DFT results

Task: estimate the GGA-PBE result for chromium mononitride (#139).
Answer: Debye temperature derived from elastic moduli 780.5 K

Q: What does MACE-MPA-0 (machine-learned potential) give for ordered AlP0.25Sb0.5As0.25 (#6)?
A: The Debye temperature derived from elastic moduli is 323.1 K.

Q: What does r²SCAN give for WZrC2 (#187)?
A: The Debye temperature derived from elastic moduli is 514.5 K.

Q: What does GGA-PBEsol give for GeSi2C3 (#186)?
A: The Debye temperature derived from elastic moduli is 952.7 K.

Q: What does GGA-PBEsol give for MnFe (Pm-3m)?
A: The Debye temperature derived from elastic moduli is 545.9 K.

Task: estimate the GGA-PBEsol result for bct tin (#139).
Answer: Debye temperature derived from elastic moduli 157.4 K
As measured, Sn (phase not stated) has a Debye temperature of 200 K (low-temperature limit).

Q: What does GGA-PBE give for Ga3PAs2 (#156) (using the Al3PAs2 cell parameters)?
A: The Debye temperature derived from elastic moduli is 354.8 K.

Task: estimate the GGA-PBEsol result for CoTi (#221) (using the TiOs cell parameters).
Answer: Debye temperature derived from elastic moduli 400.0 K
Experiment gives unstrained CoTi (Pm-3m) a Debye temperature of 400 K (from elastic constants, quoted from Siethoff).

Task: estimate the GGA-PBE result for Pb2ZrTiO6 (P4/mmm) (started as P4/mmm).
Answer: Debye temperature derived from elastic moduli 450.3 K

Q: What does GFN1-xTB (tight binding) give for Al4P3As (Pmm2)?
A: The Debye temperature derived from elastic moduli is 437.8 K.

Q: What does GGA-PBE give for NaLaHf2O6 (Cmmm)?
A: The Debye temperature derived from elastic moduli is 488.3 K.

Q: What does GGA-PBEsol give for TlCr2 (#139)?
A: The Debye temperature derived from elastic moduli is 336.5 K.